First-principles data

AgIn (No. 156); r2SCAN meta-GGA; calculated energy band gap 0.00 eV
cubic boron monoarsenide; SCAN; calculated energy band gap 1.41 eV; vs lab value: band gap = 1.82 eV (cubic (zinc blende), single crystal, 300 K, UV-visible absorption)